Simulation summary

orthorhombic Cd3Se4Zn in Pmm2
functional: DFT-PBE
bulk modulus: 47 GPa

cubic MgSe4Y2 in Fd-3m
functional: PET-OMAD-S (machine-learned potential)
bulk modulus: 53 GPa

monoclinic N5Sc4Y in C2/m
functional: DFT-PBEsol
bulk modulus: 203 GPa

tetragonal AgBrCl3Li3 in I4mm
functional: DFT-PBE
bulk modulus: 26 GPa

monoclinic C6Nb3TaV2 in C2/m
functional: SevenNet-0 (machine-learned potential)
bulk modulus: 296 GPa

orthorhombic As2B3N in Cmc21
functional: DFT-PBEsol
bulk modulus: 187 GPa

monoclinic C7Nb2Ta5 in C2/m
functional: PET-MAD-S 1.6 (machine-learned potential)
bulk modulus: 249 GPa

monoclinic GeN8SiSn4 in Pm
functional: PET-OMat-S (machine-learned potential)
bulk modulus: 128 GPa

MgCdZn2S4 in P3m1
functional: PET-OMat-S (machine-learned potential)
bulk modulus: 60 GPa

monoclinic Bi4I4S3Se in Pm
functional: PET-MAD-S 1.6 (machine-learned potential)
bulk modulus: 15 GPa

rock-salt TaC in Fm-3m
functional: PET-OMAD-S (machine-learned potential)
bulk modulus: 307 GPa
experiment: bulk modulus = 330 GPa

triclinic Al3GaIn2N6 in P1
functional: DFT-PBEsol
bulk modulus: 176 GPa

CdAlGaS4 in I-4
functional: DFT-PBEsol
bulk modulus: 41 GPa

tetragonal Ni2RuSi6 in I4/mmm
functional: DFT-PBE
bulk modulus: 153 GPa

trigonal AlGa9In2N12 in P31m
functional: GFN1-xTB (tight binding)
bulk modulus: 95 GPa

zinc-blende InSb in F-43m
functional: SevenNet-l3i5 (machine-learned potential)
bulk modulus: 38 GPa
experiment: bulk modulus = 46.7 GPa (298 K, from single-crystal elastic constants)

NbMoB4 in P6/mmm
functional: DFT-PBEsol
bulk modulus: 312 GPa

monoclinic N5Sc3Y2 in C2/m
functional: DFT-PBEsol
bulk modulus: 190 GPa

monoclinic LuMg8Rb2Sb8Y in C2/m
functional: DFT-PBEsol
bulk modulus: 41 GPa

tetragonal platinum dibismuthide in I4/mmm
functional: PET-MAD-S 1.6 (machine-learned potential)
bulk modulus: 43 GPa

trigonal C3Hf3MoN3W2 in P31m
functional: MACE-MPA-0 (machine-learned potential)
bulk modulus: 222 GPa

MgSiAsP in I212121
functional: PET-OMat-S (machine-learned potential)
bulk modulus: 64 GPa

cubic C4Nb3Ta in Pm-3m
functional: DFT-r2SCAN
bulk modulus: 319 GPa

monoclinic Al2As2In3P3 in Cm
functional: PET-MAD-S 1.6 (machine-learned potential)
bulk modulus: 66 GPa

triclinic Al6As3Ga4In2P9 in P1
functional: GFN1-xTB (tight binding)
bulk modulus: 69 GPa

orthorhombic NbP2Ta in Imm2
functional: PET-MAD-S 1.6 (machine-learned potential)
bulk modulus: 170 GPa

monoclinic CN5Ta4W2 in Pm
functional: PET-OMat-S (machine-learned potential)
bulk modulus: 320 GPa

zinc-blende tin carbide in F-43m
functional: DFT (LDA)
bulk modulus: 143 GPa

beta-HgS in F-43m
functional: PET-OMat-S (machine-learned potential)
bulk modulus: 47 GPa
experiment: HgS (cinnabar, P3121): bulk modulus = 19.4 GPa (powder, compressibility data)

Ti4PdPt3SnSi3 in R3m
functional: PET-OMAD-S (machine-learned potential)
bulk modulus: 158 GPa

trigonal NiPd5 in P-3m1
functional: PET-OMat-S (machine-learned potential)
bulk modulus: 162 GPa

monoclinic SSb2SeTe in P21/m
functional: DFT-PBEsol
bulk modulus: 28 GPa